Computed values

Experiment gives unstrained Si3N4 (cubic spinel, Fd-3m) a band gap of 4.8 eV (powder, soft X-ray absorption and emission spectroscopy). DD-RSH-CAM gives spinel trisilicon tetranitride (biaxially strained by +3% in the (111) plane) a calculated lowest direct band-gap energy E_dir of 4.582 eV and a median optical transition energy of 11.89 eV. sX-LDA predicts that AgNCO (P-1, No. 2) (remark: doubtful: it includes the strain energy of another functional's geometry) has an energy relative to the Cmcm ordering of 34.10 meV/atom. DFT-r2SCAN predicts that Y2HfO5 (Cmcm) (+2.4% biaxial strain in the (001) plane) has a conduction-band effective mass of 0.54 m_0. PET-OMat-S (machine-learned potential) gives Ce4CuIn3 (P4/mmm, No. 123) (remark: without LO-TO splitting) a highest phonon wavenumber at q = 0 (without LO–TO splitting) of 141 cm-1. DFT (LDA) gives ordered Zn0.5Hg0.5S0.25Se0.75 (P3m1, No. 156) (biaxially strained by +2.4% in the (0001) plane) an E_strained − E_unstrained of 8.474 meV/atom and an average in-plane stress (tensile positive) of 2.420 GPa. MACE-MPA-0 (machine-learned potential) predicts that Ca2Fe2Ge2N (C2/m, No. 12) has a lowest Γ-point phonon frequency excluding acoustic modes (imaginary reported as negative) of 102.0 cm-1. MACE-MPA-0 (machine-learned potential) predicts that Ir3AlB (R-3m, No. 166) has a shear modulus (VRH average) of 97.12 GPa, a Young's modulus E in the Hill approximation of 255.1 GPa, a C11 of 429.7 GPa, a C12 of 193.1 GPa, a C13 of 112.2 GPa and a C33 of 376.3 GPa. DFT-r2SCAN gives Fr2CuCl5 (P4/mmm, No. 123) (biaxially strained by +0.75% in the (001) plane) a strain perpendicular to the (001) plane of -0.389 %.